compound  space group  system  theory  remark  result  measured
Ti3AlC  Pm-3m  at 2 GPa  SevenNet-0 (machine-learned potential)  -  atomic volume 14 Å³/atom  -
Ge3ZrSn2O9  P-3m1  -  r²SCAN  -  atomic volume 14 Å³/atom  -
MnFePdNi  Pmmm  -  GGA-PBE  -  total magnetic moment per atom 1.8 Bohr magnetons per atom  -
Hf2N2S  P-3m1  -  GGA-PBEsol  -  calculated Eg^dir 1.873 eV  -
Si2GeO6  C2  -  r2SCAN+rVV10  -  electron effective mass m* 0.51 m₀  -
hcp ruthenium  P63/mmc  -1% biaxial strain in the (0001) plane  GGA-PBE  -  density of states N(E) averaged over approximately EF ± 0.2 eV 0.827 states/eV per atom; mean carrier speed at the Fermi energy 6.405 10⁵ m/s; elastic strain energy 5.959 meV/atom; mean biaxial stress (tension positive) -6.983 GPa  -
In3Ag5O4  C2/m  -  MACE-MPA-0 (machine-learned potential)  -  atomic volume 20 Å³/atom  -
La2GaAlO6  R-3  -  GGA-PBEsol  -  calculated Eg^dir 4.331 eV  -
NiCu3Al4  Pmmm  +1.2% uniaxial strain along [100]  PW91  doubtful: the k-mesh, or the interpolation on it, may be too coarse  density of states N(E) averaged over approximately EF ± 0.2 eV 0.223 states/eV per atom  -
PbZnSTe  P4/mmm  at 1 GPa  r²SCAN  -  lattice parameter along the a axis 4.040 Å; c-axis lattice parameter 6.184 Å; density 7.112 g/cm³; average nearest-neighbor distance 2.857 Å; minimum first-shell distance around Te 2.857 Å; longest Te–neighbour distance in the first coordination sphere 3.092 Å  -
Pt4Pd  R-3m  +0.8% biaxial strain in the (0001) plane  PET-MAD-S 1.6 (machine-learned potential)  -  atomic volume 15 Å³/atom  -
HgBr  I4/mmm  +1.6% uniaxial strain along [100], other dimensions held  MACE-MPA-0+D3(BJ) (machine-learned potential)  -  elastic strain energy 0.465 meV/atom; tension-positive uniaxial stress 0.284 GPa  -
phenacite-type germanium nitride  -  +1% biaxial strain in the (0001) plane  GGA-PBE  without LO-TO splitting  highest-frequency Γ mode without LO–TO splitting 850 1/cm  unstrained Ge3N4 (Fd-3m): highest zone-centre phonon 854 cm⁻¹ (polycrystal, Raman)
germanium selenide (GeSe)  -  two-dimensional crystal  HSE  -  calculated band gap 1.3 eV  -
MnCoGe  P63/mmc  -  LDA  -  atomic volume 11 Å³/atom  -
TaVN2  Pmm2  -  PET-OMAD-S (machine-learned potential)  -  atomic volume 10 Å³/atom  -
YGa2N3  P-3m1  -  PET-OMAD-S (machine-learned potential)  -  atomic volume 11 Å³/atom  -
delta-titanium nitride  -  +1.5% biaxial strain in the (110) plane, other dimensions held  PET-OMat-S (machine-learned potential)  without LO-TO splitting  highest-frequency Γ mode without LO–TO splitting 465 1/cm  -
Zr2Ag  I4/mmm  +2% uniaxial strain along [100], other dimensions held  GGA-PBE  -  calculated band gap 0.0 eV  -
Li4AgBr5  I4/mmm  on the lattice of Li4AgCl5  GGA-PBE  -  calculated band gap 1.7 eV  -
FePtNi  P3m1  -1.5% biaxial strain in the (0001) plane  GGA-PBE  -  lattice parameter along the a axis 2.633 Å; c-axis lattice parameter 6.430 Å; density 13.31 g/cm³; average nearest-neighbor distance 2.535 Å; minimum first-shell distance around Pt 2.633 Å; longest Pt–neighbour distance in the first coordination sphere 2.710 Å  -
Ba2BiNbO6  Amm2  at 7.5 GPa  r²SCAN  -  lattice parameter along the a axis 8.226 Å; cell parameter along the b axis 6.080 Å; c-axis lattice parameter 6.135 Å; density 7.279 g/cm³; average nearest-neighbor distance 2.135 Å  -
MnRhNiSn  F-43m  -  GGA-PBEsol  -  lattice parameter along the a axis 6.112 Å; density 9.752 g/cm³; average nearest-neighbor distance 2.647 Å; minimum first-shell distance around Ni 2.647 Å; longest Ni–neighbour distance in the first coordination sphere 2.647 Å  -
GeSi3C  Cm  +1% biaxial strain in the (001) plane  PET-OMat-S (machine-learned potential)  -  elastic strain energy 2.081 meV/atom; mean biaxial stress (tension positive) 1.995 GPa  -